Simulation summary

PET-MAD-S 1.6 (machine-learned potential) predicts that ordered Ga0.25Al0.75N [No. 156] (-1.2% uniaxial strain along [0001]) has a cell volume per atom of 10.6 Å3/atom. PET-OMat-S (machine-learned potential) predicts that ordered Sr0.5Ca0.5Cu [No. 38] has a cell volume per atom of 26.0 Å3/atom. PET-MAD-S 1.6 (machine-learned potential) predicts that ordered Cu5Sn0.5Ge0.5 [No. 12] has a cell volume per atom of 12.7 Å3/atom. MACE-MPA-0 (machine-learned potential) predicts that Ta2InAl [I-4m2] has a cell volume per atom of 17.7 Å3/atom. r2SCAN+rVV10 predicts that CrCu2S4 [No. 121] (at 2 GPa) has a cell volume per atom of 18.3 Å3/atom. MACE-MPA-0 (machine-learned potential) predicts that WNiO4 [No. 13] (+1.5% biaxial strain in the (010) plane) (remark: not the ground state) has a cell volume per atom of 11.5 Å3/atom. Experimentally, unstrained WNiO4 (P2/c) has a volume of 10.65 Å³/atom (diffraction). HSE06 hybrid DFT predicts that Ga2In3AsSb4 [No. 160] (-1.5% uniaxial strain along [0001]) has a cell volume per atom of 31.0 Å3/atom. PBEsol+U gives MnVCs2F6 [No. 225] a cell volume per atom of 15.8 Å3/atom. DFT (PBEsol) predicts that Ba2ZrPbO6 [I4/m] has a cell volume per atom of 15.0 Å3/atom. r2SCAN meta-GGA predicts that BiIn4Sb3 [No. 215] has a cell volume per atom of 36.1 Å3/atom. r2SCAN meta-GGA gives Hf2GaB6 [P6/mmm] a cell volume per atom of 9.8 Å3/atom. BLYP gives SnGa2ZnSr [No. 44] a cell volume per atom of 25.5 Å3/atom. DFT (PBEsol) gives InSc2N3 [No. 164] (at 2 GPa) a cell volume per atom of 11.5 Å3/atom. PET-MAD-S 1.6 (machine-learned potential) predicts that ordered AlP0.5As0.5 [No. 26] (at 6 GPa) has a cell volume per atom of 20.3 Å3/atom. r2SCAN+SOC predicts that PdPtAuTa [No. 119] has a cell volume per atom of 15.9 Å3/atom. DFT-LDA predicts that ordered Mo2Si0.5Ge0.5 [No. 97] has a cell volume per atom of 14.4 Å3/atom.